Calculated properties

HfSiC₂ [R3m], niobium substitutional on hafnium, at a (0001) biaxial strain of +2.25% (ordered structure's axes), site fraction 1/7
functional: r²SCAN
highest spin moment of any atom: 0.166 μ_B

AgCrS2 [R3m]
functional: GGA-PBEsol
highest spin moment of any atom: 2.831 μ_B
experiment: ordered moment = 2.66 μB (for Cr, at 1.5 K, by neutron diffraction, on a powder)

HfVO4 [Pmn21]
functional: PBE+U
highest spin moment of any atom: 1.076 μ_B

VOCl [Pmmn]
functional: r2SCAN+rVV10
highest spin moment of any atom: 1.510 μ_B
experiment: ordered moment = 1.48 μB (orthorhombic, for V, 4 K)

ilmenite-type MnGeO₃ [R3̄]
functional: GGA-PBE
highest spin moment of any atom: 4.780 μ_B
experiment: ordered moment = 4.6 μB (for Mn, at 4.2 K, by neutron diffraction, on a powder)

VCrP₂Se₈ [C2], sheet, thickness 1 layer
functional: r2SCAN+rVV10
highest spin moment of any atom: 2.911 μ_B

VF₂ [P4₂/mnm]
functional: GGA-PBE
highest spin moment of any atom: 2.699 μ_B

CdTe [P3m1], neutral cadmium on the tellurium site, 36 atoms/cell
functional: revPBE+D3(BJ)
highest spin moment of any atom: 0.000 μ_B

In₂GaP₂As [Imm2], neutral interstitial arsenic, 30 atoms/cell
functional: GGA-PBE
highest spin moment of any atom: 0.130 μ_B

MnC₂O₆ [P2₁/c], sheet, thickness 1 layer
functional: r2SCAN+rVV10
highest spin moment of any atom: 3.030 μ_B

ScInN2 [P-3m1], neutral Sc vacancy (site 1 of 2), 36-atom cell
functional: revPBE
highest spin moment of any atom: 0.234 μ_B

ordered Ge₀.₅Si₀.₅CrTe₃ [R3]
functional: DFT-LDA
highest spin moment of any atom: 2.716 μ_B

InCrFe₂O₄Cl₄, sheet
functional: HSE03
remark: not the ground state
highest spin moment of any atom: 3.975 μ_B

ilmenite TiFeO3 [R-3], Ni substituting for Fe, 1 in 8
functional: GGA-PBEsol
highest spin moment of any atom: 3.332 μ_B

Rb₃Mn₂Cl₇ [I4/mmm]
functional: PBEsol+U
highest spin moment of any atom: 4.634 μ_B
experiment: ordered moment = 4.2 μB (Sr3Ti2O7 type, for Mn, along c, grown from the melt, neutron diffraction)

CeNiAs [P63/mmc], (11-20) surface, 8.1 Å film
functional: GGA-PBEsol
highest spin moment of any atom: 0.792 μ_B

TaMo₂ReS₈ [Pmm2], neutral interstitial molybdenum, 24 atoms/cell
functional: vdW-DF2
highest spin moment of any atom: 0.000 μ_B

ordered Ga₁.₅Al₀.₅O₃ [R3], lead substitutional on aluminum, 1/4 substitution
functional: GGA-PBE
highest spin moment of any atom: 0.231 μ_B

ZnNi₃O₄ [R3̄m]
functional: mBJ
highest spin moment of any atom: 1.725 μ_B

MnTiO₃-II
functional: optB88-vdW
remark: not the ground state
highest spin moment of any atom: 4.347 μ_B
experiment: ordered moment = 3.9 μB (for Mn, 2 K, neutron diffraction)

TiMoN₂ [P3m1], oxygen substitutional on nitrogen (site 2 of 4), doped with 25% oxygen
functional: WC
highest spin moment of any atom: 0.001 μ_B

NiO [R3̄m]
functional: PW91
highest spin moment of any atom: 1.365 μ_B
experiment: ordered moment = 2 μB (rhombohedral, for Ni, neutron diffraction)

CoNiSi₂ [Pmm2], (110) slab, 6.6 Å thick layer
functional: GGA-PBE
remark: doubtful
highest spin moment of any atom: 0.313 μ_B

Hf8S11ClSe4 [P3m1]
functional: PBE+D3(BJ)
remark: doubtful
highest spin moment of any atom: 0.029 μ_B

rhombohedral CrBr₃, sheet, N = 2 layers
functional: DFT-LDA
highest spin moment of any atom: 2.891 μ_B

Sr₂LaRuO₆ [R3̄]
functional: GGA-PBEsol
remark: not the ground state
highest spin moment of any atom: 1.507 μ_B

NiCO3 [R-3c]
functional: PW91
remark: not the ground state
highest spin moment of any atom: 1.641 μ_B
experiment: ordered moment = 1.9 μB (for Ni, at 4.5 K, by neutron diffraction, on a powder)

4H-SiC [P6₃mc], neutral vacant carbon site (site 2 of 2), 72 atoms/cell
functional: r²SCAN
highest spin moment of any atom: 0.100 μ_B

CdCoF₄ [Cmmm], (010) slab, 6.9 Å thick layer
functional: GGA-PBEsol
highest spin moment of any atom: 2.670 μ_B

MnZnSe₂ [P3m1]
functional: GGA-PBEsol
highest spin moment of any atom: 4.181 μ_B

MgP₂TiS₆ [C2], sheet, thickness 1 layer
functional: HSE
remark: not the ground state
highest spin moment of any atom: 1.356 μ_B

CrTaO₄ [I4₁md], (110) slab, 9.3 Å thick layer
functional: GGA-PBE
highest spin moment of any atom: 3.005 μ_B